When Fe₂MnPdNi₄ (Pmmm) is calculated with PBEsol (remark: not the ground state), the magnetic moment is 1.50 μB per atom.
We ran PBEsol on InGaPSb (Ima2) (remark: doubtful: it includes the strain energy of another functional's geometry) and found that its energy relative to the Pmm2 order is 3.492 meV/atom.
We ran PBE+D3(BJ) on In₂GeSiO₇ (Cm) ((001)-plane biaxial strain: +2%, cell clamped out of plane) and found that its computed smallest direct gap is 2.241 eV.
We ran PBEsol on MgZnSi₂N₄ (P2₁) ((001) biaxial strain, ε = +0.75%) and found that its hole mass (harmonic mean over directions) is 1.314 m_e, its energy relative to the unstrained cell is 1.214 meV/atom and its mean in-plane stress, positive in tension is 2.604 GPa.
When Nb₂MnCo₃ (P6₃/mmc) is calculated with LDA (remark: doubtful: the smearing may have much effect on the result), the magnetic moment is 0.00 μB per atom.
When KAg4In6 (P-6m2) is calculated with LAK, the formation energy is -0.10 eV per atom.
We ran PET-OMat-S (machine-learned potential) on MgCd2SeTe2 (P3m1) and found that its elastic constant C44 is 12.14 GPa, its Poisson's ratio (Hill average) is 0.331, its longitudinal speed of sound in a polycrystal is 3.365 km/s, its transverse speed of sound in a polycrystal is 1.691 km/s and its elastic Debye temperature is 175.7 K.
We ran PBE on a sheet of ZrPtSe4 and found that its ionization energy is 5.51 eV.
When Ta₂CSi (Pmmn) (at 3 GPa) is calculated with r2SCAN+SOC, the volume is 13.8 Å³ per atom.
When GaAlSb₂ (R3m) is calculated with PET-OMAD-S (machine-learned potential), the bulk modulus is 48 GPa.
When Hf₆ZrC₄N₃ (R3m) is calculated with PET-OMat-S (machine-learned potential), the bulk modulus is 238 GPa.
When an isolated sheet of WS₂ is calculated with PBE (remark: without LO-TO splitting), the highest zone-center phonon is 427 cm⁻¹.
We ran rSCAN on 2H-SiC (P63mc) (+0.75% biaxial strain in the (0001) plane) and found that its volume is 10.5 Å³ per atom. Measurements on unstrained SiC (P63mc) find a volume of 10.34 Å³/atom (diffraction).
We ran HSE06 on TlScS₂ (P6₃/mmc) ((0001) biaxial strain, ε = +2%) and found that its computed band gap is 1.43 eV. In the lab, unstrained TlScS2 (P63/mmc) shows a band gap of 1.51 eV (optical).
We ran PBEsol on YGaSc2Al2N6 (C2) and found that its computed smallest direct gap is 1.736 eV.
We ran PBEsol on Zn₂SSe (P3m1) and found that its volume is 20.8 Å³ per atom.